With DFT (PBEsol), we obtain for ordered Rb0.5K0.5CaAs (space group No. 99) (remark: without LO-TO splitting) an ω_max(Γ) of 224 cm^-1. Experiment gives unstrained HfSiO4 (I41/amd) a volume of 10.73 Å³/atom (diffraction). With DFT (r2SCAN), we obtain for hafnium orthosilicate (space group No. 141) (under biaxial strain of +1% in the (110) plane) an average volume per atom of 11 A^3/atom. With DFT (PBEsol), we obtain for CdAl2 (space group Fm-3m) a compression modulus of 62 GPa. With sX-LDA, we obtain for ordered In0.4Ga0.4Al0.2Sb (space group No. 160) a computed energy gap of 0.0 eV. Calculations on AlAsGa2P2 (space group No. 119) with r²SCAN+D3(BJ) yield an average volume per atom of 21 A^3/atom. With DFT (r2SCAN), we obtain for Pb3ZnSTe3 (space group R3m) (remark: doubtful: the cell's symmetry or starting geometry may have kept it from a lower structure) an average volume per atom of 30 A^3/atom. Calculations on delta-Pd2Al3 (space group P-3m1) (-1% biaxial strain in the (11-20) plane) with DFT (r2SCAN) yield an electronic density of states near the Fermi level (within about 0.2 eV) of 0.215 states/eV per atom, a total energy per atom referenced to zero strain of 2.819 meV per atom and an avg. in-plane stress (+ = tension) of -2.862 GPa. Calculations on LaPb3Rh (space group No. 107) with DFT (r2SCAN) yield a formation energy from the elements of -0.5 eV/atom.